Calculated properties

Task: estimate the MACE-MPA-0 (machine-learned potential) result for GaSb (space group P4/mmm) (remark: without LO-TO splitting).
Answer: highest zone-center phonon 103 cm⁻¹
As measured, GaSb (zinc blende, F-43m) has a highest zone-centre phonon of 225.6 cm⁻¹ (Raman scattering).

Q: What does PBEsol give for Ta2TiVC4 (space group P2/m) (+1% biaxial strain in the (010) plane)?
A: The volume is 10.4 Å³ per atom.

Task: estimate the PBEsol result for Ga2LiPd (space group Fm-3m) (under 5 GPa).
Answer: density of states within about 0.2 eV of the Fermi level 0.206 states/eV per atom, mean Fermi velocity 11.18 10⁵ m/s, shear modulus (Hill average) 40.38 GPa, Young's modulus (Hill average) 109.3 GPa, elastic constant C11 141.5 GPa and elastic constant C12 115.7 GPa

Task: estimate the PBEsol result for a nanosheet of Bi2MnTe4.
Answer: ionization energy 4.71 eV

Task: estimate the SCAN result for HfNbO8Zr2 (space group Pmm2) (ε_biax = +2% in the (001) plane) (remark: doubtful).
Answer: density of states within about 0.4 eV of the Fermi level 0.247 states/eV per atom

Task: estimate the r2SCAN result for CoCu2Pd3Sn6 (space group P-3m1) (ε_[0001] = -3%, uniaxial) (remark: doubtful: the average over energy may be far from the value at the Fermi level itself, and can even change the other way).
Answer: density of states within about 0.4 eV of the Fermi level 0.475 states/eV per atom

Task: estimate the PBE result for 15R-silicon carbide.
Answer: formation energy -0.27 eV per atom
In experiments on it, the formation enthalpy is -65.6 kJ/mol (15R, 298 K).

Q: What does r2SCAN give for Sn5C3Ge2 (space group I-4m2) (at 3 GPa)?
A: The density of states within about 0.2 eV of the Fermi level is 0.112 states/eV per atom.

Q: What does PBE give for In9La2Sc (space group P-3m1) (remark: doubtful: it includes the strain energy of another functional's geometry)?
A: The formation energy is -0.40 eV per atom.

Q: What does PBE give for AlCoTaTi (space group Pmmm)?
A: The density of states within about 0.2 eV of the Fermi level is 1.045 states/eV per atom and the mean Fermi velocity is 3.395 10⁵ m/s.

Task: estimate the PBE result for BIn3P4 (space group P-43m).
Answer: shear modulus (Hill average) 39.55 GPa, Young's modulus (Hill average) 100.7 GPa, elastic constant C11 110.7 GPa, elastic constant C12 55.81 GPa and elastic constant C44 50.50 GPa

Task: estimate the PBE result for O6Pb2TiZr (space group Fm-3m).
Answer: lowest optical phonon at the zone centre (negative if imaginary) -131.2 cm⁻¹